DFT results

| Crystal | Space group | Case | Functional | Remark | Result | measured |
|---|---|---|---|---|---|---|
| BaMn2Sb2 | I4/mmm | +2.4% uniaxial strain along [110] | MACE-MPA-0 (machine-learned potential) | not the ground state | ΔE vs. the undeformed cell 1.836 meV/atom; uniaxial normal stress (compression negative) 0.919 GPa | - |
| Er₂Mn₃As₄ | P2₁/c, monoclinic | - | DFT-PBE | - | E_form -0.62 eV per atom | - |
| cesium lead chloride | R3m, rhombohedral | - | GW (G0W0 from PBE) | - | theoretical minimum vertical band gap 3.196 eV | - |
| cubic tetranickel nitride | - | - | DFT-PBE | - | net spin moment 0.27 μ_B/atom | - |
| Ta₂MnFe | P4/mmm, tetragonal | - | DFT (LDA) | - | electronic density of states near the Fermi level (within about 0.2 eV) 0.713 states/eV per atom; avg. Fermi velocity vF 3.480 10⁵ m/s; spin polarization around the Fermi energy 49.85 %; max. atomic spin moment ms 0.787 Bohr magnetons | - |
| C54 titanium disilicide | Fddd, orthorhombic | +2.25% [010] uniaxial strain | DFT-PBEsol | - | unit cell dimension a 4.753 angstrom; unit-cell parameter b 8.367 angstrom; unit cell dimension c 8.492 angstrom; density ρ 4.092 g/cm^3; mean distance to the closest neighbouring atom 2.524 angstrom; distance from silicon to the closest atom in its first coordination shell 2.518 angstrom | TiSi2 (Fddd): a = 4.8, b = 8.268, c = 8.552 Å (diffraction, on the paper's own axes); unstrained TiSi2 (orthorhombic, Fddd): density = 4.15 g/cm³ (theoretical density) |
| PtAu | P-6m2 | +1.5% biaxial strain in the (0001) plane | DFT-PBEsol | - | volume per atom 16.2 Å³ per atom | - |
| rutile vanadium dioxide | - | -0.5% [001] uniaxial strain | DFT-PBEsol | - | net spin moment 0.33 μ_B/atom | - |